{"compound": "tetragonal W2B", "space_group": "I4/mcm", "system": "+1.5% uniaxial strain along [100]", "method": "PET-OMAD-S (machine-learned potential)", "remark": "without LO-TO splitting", "top optical phonon [cm⁻¹]": 554}
{"compound": "Ti3AlC", "space_group": "Pm-3m", "method": "DFT (LDA)", "remark": "without LO-TO splitting", "top optical phonon [cm⁻¹]": 726}
{"compound": "Y3Rh2Ag", "space_group": "P4/mmm", "system": "-0.75% biaxial strain in the (001) plane", "method": "DFT-HSE06", "remark": "without LO-TO splitting", "top optical phonon [cm⁻¹]": 203}
{"compound": "Mg2Zn3Te5", "space_group": "I-4m2", "method": "MACE-MPA-0 (machine-learned potential)", "remark": "without LO-TO splitting", "top optical phonon [cm⁻¹]": 266}
{"compound": "rhombohedral S", "space_group": "R-3", "system": "at 1 GPa", "method": "vdW-DF3-opt1", "remark": "without LO-TO splitting", "top optical phonon [cm⁻¹]": 432, "measured": "S (R-3) at ambient pressure: highest zone-centre phonon 471 cm⁻¹ (183 K, Raman)"}
{"compound": "tetragonal Zr2Ir", "space_group": "I4/mcm", "system": "+3% shear strain between [100] and [001]", "method": "DFT-PBEsol", "remark": "without LO-TO splitting", "top optical phonon [cm⁻¹]": 208}
{"compound": "PbLaO2F", "space_group": "P21/m", "method": "DFT-r2SCAN", "remark": "without LO-TO splitting", "top optical phonon [cm⁻¹]": 481}
{"compound": "orthorhombic SbO2At", "space_group": "Cmcm", "system": "-2% biaxial strain in the (001) plane", "method": "r²SCAN+D3(BJ)", "remark": "without LO-TO splitting", "top optical phonon [cm⁻¹]": 786}
{"compound": "monoclinic BaSrPb4Te6", "space_group": "C2/m", "method": "DFT-r2SCAN", "remark": "without LO-TO splitting", "top optical phonon [cm⁻¹]": 143}
{"compound": "trigonal Lu2In3Ga3N8", "space_group": "P3m1", "method": "Hartree-Fock", "remark": "without LO-TO splitting", "top optical phonon [cm⁻¹]": 783}
{"compound": "1T-PtS2", "space_group": "P-3m1", "system": "+1.5% biaxial strain in the (10-10) plane", "method": "optB88-vdW", "remark": "without LO-TO splitting", "top optical phonon [cm⁻¹]": 326, "measured": "PtS2 (P-3m1): highest zone-centre phonon 343 cm⁻¹ (film, Raman)"}
{"compound": "Ga2AsBi", "space_group": "I-42d", "method": "DFT-r2SCAN", "remark": "without LO-TO splitting", "top optical phonon [cm⁻¹]": 246}
{"compound": "orthorhombic CsCuS", "space_group": "Cmcm", "system": "+2.4% uniaxial strain along [010], other dimensions held", "method": "DFT-PBEsol", "remark": "without LO-TO splitting", "top optical phonon [cm⁻¹]": 425}
{"compound": "trigonal ZrTiSe2Te2", "space_group": "P3m1", "system": "+1% uniaxial strain along [11-20]", "method": "rVV10", "remark": "without LO-TO splitting", "top optical phonon [cm⁻¹]": 259}
{"compound": "sphalerite ZnSe", "system": "+2.25% shear strain between [110] and [001]", "method": "DFT-PBEsol", "remark": "without LO-TO splitting", "top optical phonon [cm⁻¹]": 212, "measured": "unstrained ZnSe (zincblende, F-43m): highest zone-centre phonon 207 cm⁻¹ (Raman scattering)"}
{"compound": "tetragonal CaCu2GaGe", "space_group": "I4mm", "method": "DFT-PBEsol", "remark": "without LO-TO splitting", "top optical phonon [cm⁻¹]": 230}